Crystal; Symmetry; Case; Functional; Result; measured
Na2MnSiSe4; #81; -; DFT-r2SCAN; "lattice constant a 6.670 Å; lattice constant c 9.525 Å; density 3.487 g/cm³; mean distance to the nearest neighbour 2.473 Å"; -
AlNi; C2/m; +1.5% biaxial strain in the (001) plane; DFT-r2SCAN; "lattice constant a 11.70 Å; lattice constant b 4.009 Å; lattice constant c 6.576 Å; density 5.523 g/cm³; mean distance to the nearest neighbour 2.405 Å; shortest distance from Ni to its first shell of neighbours 2.383 Å"; unstrained AlNi (B2, Pm-3m): density 5.98 g/cm³
C10H6O6; #15; at 3 GPa; r²SCAN+D3(BJ); "lattice constant a 12.27 Å; lattice constant b 6.389 Å; lattice constant c 9.764 Å; density 1.953 g/cm³; mean distance to the nearest neighbour 1.172 Å; shortest distance from O to its first shell of neighbours 1.016 Å"; C10H6O6 (C2/c): a = 13.226, b = 6.747, c = 10.358 Å (296 K, X-ray diffraction, on the paper's own axes)
Gd4BiSbO4; #123; -; DFT-PBEsol; "lattice constant a 3.855 Å; lattice constant c 13.40 Å; density 8.537 g/cm³; mean distance to the nearest neighbour 2.490 Å"; -
TiFePb2O6; Fm-3m; -; DFT-r2SCAN; "lattice constant a 7.812 Å; density 8.556 g/cm³; mean distance to the nearest neighbour 2.107 Å"; -
ordered Si0.5Ge0.1Sn0.4; #160; -; DFT-r2SCAN; "lattice constant a 4.190 Å; lattice constant c 51.22 Å; density 4.400 g/cm³; mean distance to the nearest neighbour 2.451 Å"; -
HfMo3N4; #12; -1% uniaxial strain along [001]; DFT-r2SCAN; "lattice constant a 12.40 Å; lattice constant b 2.945 Å; lattice constant c 4.957 Å; density 10.41 g/cm³; mean distance to the nearest neighbour 2.170 Å; shortest distance from Hf to its first shell of neighbours 2.217 Å"; -
RhCo3Ag3Cu; #115; -1.5% biaxial strain in the (110) plane; DFT-PBEsol; "lattice constant a 3.833 Å; lattice constant c 7.155 Å; density 10.54 g/cm³; mean distance to the nearest neighbour 2.567 Å; shortest distance from Rh to its first shell of neighbours 2.668 Å; longest distance from Rh to its first shell of neighbours 2.752 Å"; -
Ti5In; #65; -; DFT-r2SCAN; "lattice constant a 4.156 Å; lattice constant b 12.54 Å; lattice constant c 4.109 Å; density 5.493 g/cm³; mean distance to the nearest neighbour 2.871 Å; shortest distance from In to its first shell of neighbours 2.922 Å"; -
Zr2Ta2C3; #12; at 3 GPa; DFT-r2SCAN; "lattice constant a 10.92 Å; lattice constant b 3.245 Å; lattice constant c 5.502 Å; density 10.21 g/cm³; mean distance to the nearest neighbour 2.195 Å; shortest distance from Zr to its first shell of neighbours 2.290 Å"; -
C4H12F4O2Se2Sn2; #2; at 2 GPa; r²SCAN+D3(BJ); "lattice constant a 5.404 Å; lattice constant b 7.388 Å; lattice constant c 7.574 Å; density 3.412 g/cm³; mean distance to the nearest neighbour 1.407 Å; longest distance from F to its first shell of neighbours 2.342 Å"; -
ordered InSb0.2As0.8; #139; at 2 GPa; DFT-r2SCAN; "lattice constant a 4.046 Å; lattice constant c 28.62 Å; density 7.059 g/cm³; mean distance to the nearest neighbour 2.803 Å; shortest distance from Sb to its first shell of neighbours 2.861 Å; longest distance from Sb to its first shell of neighbours 3.004 Å"; -
MgIn2S4 (magnesium thioindate); #97; at 4 GPa; DFT-r2SCAN; "lattice constant a 6.858 Å; lattice constant c 6.317 Å; density 4.272 g/cm³; mean distance to the nearest neighbour 2.528 Å; mean distance from the S site to its 2 nearest neighbours 2.458 Å"; MgIn2S4 (spinel, Fd-3m) at ambient pressure: density 4.132 g/cm³ (X-ray density)
MnPt7Si2; #139; -; DFT-PBEsol; "lattice constant a 3.929 Å; lattice constant c 19.45 Å; density 16.33 g/cm³; mean distance to the nearest neighbour 2.502 Å; shortest distance from Mn to its first shell of neighbours 2.779 Å; longest distance from Mn to its first shell of neighbours 2.781 Å"; -
Ni5Si; #65; +0.8% biaxial strain in the (001) plane; DFT-PBEsol; "lattice constant a 3.530 Å; lattice constant b 10.32 Å; lattice constant c 3.444 Å; density 8.514 g/cm³; mean distance to the nearest neighbour 2.421 Å; shortest distance from Si to its first shell of neighbours 2.425 Å"; -
LaPd2Al2; #129; +1.5% biaxial strain in the (001) plane; DFT-PBEsol; "lattice constant a 4.454 Å; lattice constant c 9.782 Å; density 6.943 g/cm³; mean distance to the nearest neighbour 2.656 Å; shortest distance from Al to its first shell of neighbours 2.470 Å; longest distance from Al to its first shell of neighbours 2.546 Å"; unstrained LaPd2Al2 (tetragonal CaBe2Ge2 type, P4/nmm): a = 4.439, c = 9.915 Å (powder X-ray diffraction)